First-principles data

La2ZnTiO6 (P2_1/c, No. 14), S-for-O substitution (site 3 of 3), 1 in 24 by MACE-MPA-0 (machine-learned potential) => ΔE_sub 3.63 eV
CrPt6Cu (Fm-3m, No. 225), neutral Cr antisite on the Cu site, 32-atom cell by AM05 (remark: doubtful) => total magnetization of the cell 11.78 Bohr magnetons
Ru3Co2Rh3 (Pmm2, No. 25) by MACE-MPA-0 (machine-learned potential) => formation enthalpy 0.08 eV atom⁻¹
CaPd2Zn2 (I4/mmm, No. 139), neutral missing Zn atom (4-fold site), 30-atom cell, from the pure elements by GGA-PBEsol => formation energy 1.23 eV
InGa4N5 (Cm, No. 8), Mn-for-Ga substitution (site 3 of 4), 1 in 12 by r2SCAN meta-GGA => cell parameter a 10.75 Å, unit-cell parameter b 3.261 Å, length of lattice vector c 7.998 Å, mean dopant-site bond length (CN = 4) 1.983 Å, relative change in volume per atom 0.306 %
Ga7P3As4 (R3m, No. 160) by HSE06 hybrid DFT => calculated largest gap near E_F 1.725 eV, calculated HOMO-LUMO gap 1.725 eV
Sc2InAl3N6 (P-3m1, No. 164), Si-for-Al substitution (site 2 of 2), 1 in 12 by PET-OMAD-S (machine-learned potential) => ΔE_sub 1.14 eV
NaMgSO4F (C2/c) by r2SCAN meta-GGA => energy at which optical absorption first reaches 10 per micrometre 8.679 eV, spectral reflectance at 589 nm 4.485 %, n at 589 nm 1.537, optical constant k at λ = 589 nm 0.000, n at 193 nm 1.667, optical constant k at λ = 193 nm 0.000
TiPd4 (I4/m) by EAM (force field) => isotropic shear modulus μ (Hill approximation) 35.62 GPa, Young's modulus E in the Hill approximation 99.07 GPa, elastic stiffness c11 190.9 GPa, elastic stiffness c12 125.7 GPa, elastic stiffness c13 138.3 GPa, elastic stiffness c33 172.8 GPa
MgZrPd2 (P4/mmm), neutral Pd-on-Mg antisite, 32-atom cell by r2SCAN-L => density of states N(E) averaged over approximately E_F ± 0.4 eV 0.712 states/eV per atom
Hf3Ti3Ge2Si(10-10) surface (P-62m, No. 189), 18.1 Å film by vdW-DF3-opt2 => density of states N(E) averaged over approximately E_F ± 0.2 eV 0.767 states/eV per atom
RuRh3Al4 (Pmmm, No. 47), neutral missing Ru atom, 32-atom cell, from the pure elements by r2SCAN+D3(BJ)-ATM => formation energy 2.29 eV
In3N2P (Cc, No. 9), neutral P interstitial, 36-atom cell by DFT-LDA => calculated HOMO-LUMO gap 0.000 eV
CuBSSe (Cc, No. 9), As-for-S substitution, 1 in 10 by optB88-vdW => calculated largest gap near E_F 1.360 eV, calculated HOMO-LUMO gap 0.000 eV
HfCo2Al5(100) surface (I4/mmm, No. 139), 5.9 Å film by r2SCAN meta-GGA => specific surface energy 2.22 J m⁻²
RaNaAgSiS4 (C2, No. 5) by HSE12s => energy at which optical absorption first reaches 10 per micrometre 4.316 eV, spectral reflectance at 589 nm 15.89 %, n at 589 nm 2.326, optical constant k at λ = 589 nm 0.000, n at 193 nm 2.693, optical constant k at λ = 193 nm 1.474
BaPt3 (C2/m), La substituting for Ba (20-fold site), 1 in 9 by HSE06 hybrid DFT (remark: doubtful: it includes the strain energy of another functional's geometry) => ΔE_sub -1.37 eV
Y2IrGe (P2_1/m, No. 11) by GGA-PBEsol => lowest q = 0 optical phonon frequency ν_opt (minus sign if imaginary) 63.55 cm⁻¹
La4Ti3O12 (R-3, No. 148), Sn-for-Ti substitution (site 2 of 2), 1 in 6 by RS-DDH => calculated largest gap near E_F 4.890 eV, calculated HOMO-LUMO gap 4.890 eV [expt.: undoped La4Ti3O12 (R-3): band gap 3.95 eV (powder, diffuse reflectance onset)]
Hf5In3 (Cmmm), neutral Hf vacancy (site 3 of 3), 32-atom cell, Hf-rich by N12 (remark: doubtful: it includes the strain energy of another functional's geometry) => formation energy 2.23 eV
HfNiAuAl(10-10) surface (P-3m1, No. 164), 11.0 Å film by HSE06 hybrid DFT => density of states N(E) averaged over approximately E_F ± 0.2 eV 0.437 states/eV per atom
YS2(010) surface (C2/m, No. 12), 6.4 Å film by HSE06 hybrid DFT => calculated band gap E_g 2.55 eV
Ti3Mo3Al2 (R32, No. 155) by SevenNet-0 (machine-learned potential) => elastic stiffness c44 65.24 GPa, Poisson's ratio (Hill) 0.349, speed of sound (longitudinal, polycrystalline) 6.259 km/s, S-wave velocity of the polycrystalline material 3.014 km/s, θ_D^el 402.4 K
Ga7P6As (R3), neutral P vacancy (site 2 of 2), 28-atom cell, from the pure elements by GGA-PBEsol => formation energy 3.51 eV